HSE run on Sr2ScGaSe5 in #36 finished: volume = 26 A^3/atom
r²SCAN+rVV10 run on Ba4InC6H4 in P-3m1 finished: volume = 19 A^3/atom
GGA-PBEsol run on ZnFe3Ga28N32 in P3m1 finished: volume = 11 A^3/atom
r²SCAN run on Y8Rh3Pd21 in #225 finished: volume = 17 A^3/atom
r²SCAN run on Cu4As7TeO24 in #25 finished: volume = 10 A^3/atom
r²SCAN run on silicon disulfide in #15 finished: volume = 24 A^3/atom; vs measured: SiS2 (I-42d): volume 21.34 Å³/atom (diffraction)
r²SCAN+rVV10 run on ordered MgBe3Te1.5Se2.5 in #6 finished: volume = 21 A^3/atom
r²SCAN run on CaNi8Zn14 in #12 finished: volume = 14 A^3/atom
r²SCAN run on TmZrGa4 in #44 finished: volume = 18 A^3/atom
r²SCAN+rVV10 run on HgCl2 in P42/mnm finished: volume = 27 A^3/atom; vs measured: HgCl2 (Pnma): volume 27.37 Å³/atom (diffraction)
r²SCAN run on Ti4NiHg4 in #139 finished: volume = 19 A^3/atom
r²SCAN run on HoAl2 in #227 finished: volume = 20 A^3/atom
HSE run on ordered In0.8Al0.2As in #160 finished: volume = 27 A^3/atom
r²SCANh run on In15Mo8SbO48 in Cmm2 finished: volume = 12 A^3/atom
r²SCAN+rVV10 run on Ir2SiTe3 in #4 finished: volume = 21 A^3/atom
r²SCAN run on Ca3Al2Hf2SiO12 in I41/acd finished: volume = 12 A^3/atom
r²SCAN+rVV10 run on Gd5IrSb4 in #87 finished: volume = 29 A^3/atom
r²SCAN run on cubic LAO in #221 finished: volume = 11 A^3/atom; vs measured: volume 11.08 Å³/atom (diffraction)
r²SCAN run on CaAg3Ta11O30 in #146 finished: volume = 12 A^3/atom
r²SCAN+rVV10 run on two-layer pseudowollastonite (calcium metasilicate) finished: volume = 13 A^3/atom; vs measured: volume 13.27 Å³/atom (diffraction)
r²SCAN run on Ti3Os5Ge2 in #127 finished: volume = 15 A^3/atom
r²SCAN+rVV10 run on LiSc6RuI12 in #148 finished: volume = 32 A^3/atom
r²SCAN run on TlUVO6 in #14 finished: volume = 16 A^3/atom
r²SCAN+U run on CrTi23O48 in #1 finished: volume = 12 A^3/atom